1. trigonal Cs3P2Br9 in #164: r2SCAN density ρ 4.077 g cm⁻³, ⟨d_NN⟩ 2.784 Å, cell parameter a 7.702 Å, c-axis length 9.354 Å, mean nearest-neighbour (NN) separation for bromine 2.547 Å
2. trigonal MgF2 (magnesium difluoride) in #152: RPBE calculated maximum bandgap in the neighbourhood of the Fermi energy 6.381 eV, calculated ε(lowest unoccupied) − ε(highest occupied) 6.381 eV [expt.: MgF2 (P42/mnm): band gap = 12.4 eV (reflectance)]
3. monoclinic TiSn3Se8 in #10, isolated sheet, 1 layer: LDA (remark: doubtful) electronic density of states near the Fermi level (within about 0.2 eV) 0.290 states/eV per atom
4. delafossite PdCoO2 in R-3m, (11-20) surface, 5.7 Å film: PBEsol WF 4.8 eV [expt.: PdCoO2 (R-3m): work function = 7.8 eV (single crystal, (0001) face, scanning tunnelling microscopy)]
5. HgZnTe2 in R3m, (11-20) surface, 8.9 Å film: HSE06 VBM depth below vacuum 5.5 eV
6. CuPt-ordered InAlP2 in R3m, Zn substituting for In, 1 in 13: PBE cell parameter a 4.027 Å, c-axis length 19.86 Å, average distance from the dopant site to its 4 nearest neighbors 2.382 Å, change in average atomic volume -1.091 %
7. rhombohedral In2AlGaO6 in #146: PBEsol conduction-band effective mass 0.23 mₑ
8. hexagonal NaIn2 in #191, (10-11) surface plane, 11.1 Å film: PBE surface energy σ 0.3 J m⁻²
9. trigonal WTaSe2Te2 in #156: LDA electronic density of states near the Fermi level (within about 0.4 eV) 0.439 states/eV per atom
10. monoclinic YSc2In2N5 in #12, (100) surface plane, 4.7 Å film: PBEsol WF 5.0 eV
11. hexagonal TiO2 (titanium(IV) oxide) in #180, (11-20) surface plane, 6.7 Å film: PBE (remark: doubtful: it includes the strain energy of another functional's geometry) surface energy σ 0.6 J m⁻² [expt.: TiO2 (rutile, P42/mnm): mean surface energy = 2.2 J/m² (anhydrous surface)]
12. FeRu3, (0001) slab, about 8 Å thick, with Rh for the outermost Fe: PBEsol (remark: doubtful) WF 5.2 eV